Simulation summary

## NbTaSe5 (space group #1)
MACE-MPA-0+D3(BJ) (machine-learned potential) results
volume per atom: 25.2 Å³/atom

## ordered Ta0.5Nb0.5Sb (space group #5)
PET-OMat-S+D3(BJ) (machine-learned potential) results
remark: without LO-TO splitting
highest Γ-point phonon frequency: 262 cm⁻¹

## HfCoNa2O4 (space group #12)
GGA-PBE results
ρ_calc: 6.158 g/cm3
⟨dNN⟩: 2.179 Å
cell length a: 11.07 Å
b-axis lattice constant: 3.148 Å
unit cell dimension c: 5.443 Å
β (conventional cell): 98.78 degrees

## LiNbO3 (lithium metaniobate) (space group #99), +2.25% shear strain between [001] and [110]
GGA-PBEsol results
remark: without LO-TO splitting
highest Γ-point phonon frequency: 747 cm⁻¹
lab value: unstrained LiNbO3 (R-3): highest zone-centre phonon 738 cm⁻¹ (powder, Raman scattering)

## Li2WO4 (dilithium tungstate) (space group #227), +2.4% biaxial strain in the (001) plane, other dimensions held
SevenNet-l3i5 (machine-learned potential) results
total energy per atom referenced to zero strain: 5.942 meV atom⁻¹
mean in-plane stress σ∥ (positive = tensile): 3.208 GPa

## Ni5PtFe2Mn2 (space group #99)
GGA-PBEsol results
average DOS within approximately ±0.2 eV of the Fermi level: 1.008 states/eV per atom
spin polarization near the Fermi level: -44.33 %
highest spin magnetic moment among all atomic sites: 3.363 μ_B

## Ge2Ni2O5 (space group P-3m1)
rev-vdW-DF2 results
net magnetization: 0.25 μB/atom

## GaAlIn2O6 (space group #44)
MACE-MPA-0 (machine-learned potential) results
remark: without LO-TO splitting
highest Γ-point phonon frequency: 730 cm⁻¹